Calculated properties

Formula & Symmetry & System & expt. & Method & Remark & Result \\
\hline
tetragonal YBiV2O8 & I-4m2, #119 & - & - & DFT-HSE06 & - & softest optical mode frequency at q = 0 (negative if unstable) 82.85 1/cm \\
Ag2CdPbS2Se2 & Fmm2 & - & - & DFT (LDA) & - & volume 25.5 Å3/atom \\
α-Zn2V2O7 & C2/c & +3% biaxial strain in the (001) plane & unstrained Zn2V2O7 (C2/c): static permittivity 9.67 (polycrystal, microwave dielectric measurement) & DFT-PBEsol & - & total (electronic + ionic) dielectric constant 10.5 \\
triclinic ZnAl2SeTe3 & P1, #1 & - & - & DFT-PBEsol & - & lattice parameter along the a axis 5.866 Å; cell parameter along the b axis 5.869 Å; unit cell dimension c 7.066 Å; theoretical density 4.865 g/cm^3; mean nearest-neighbour distance 2.520 Å \\
orthorhombic AgNCO & Cmcm, #63 & -0.8% biaxial strain in the (010) plane & - & DFT (LDA) & doubtful: it relaxed to a cell whose proportions differ from the given one's by over 8% & energy relative to the unstrained structure 0.452 meV atom⁻¹; avg. in-plane stress (+ = tension) -0.379 GPa \\
Ga4BAs5 & I-4m2 & on the lattice of Ga4BP5 & - & DFT-PBEsol & - & calculated direct gap Eg,dir 0.235 eV \\
Sc5Co4Ni & P4/mmm & +2.4% uniaxial strain along [100], other dimensions held & - & PBEsol+DMFT & - & largest long-lived d-shell local moment in the paramagnetic state 0.330 Bohr magnetons; largest instantaneous d-electron local moment 1.449 Bohr magnetons; quasiparticle mass enhancement 1.592 \\
monoclinic LaCu3Ge & Cm, #8 & - & - & BEEF-vdW & - & volume 18.4 Å3/atom \\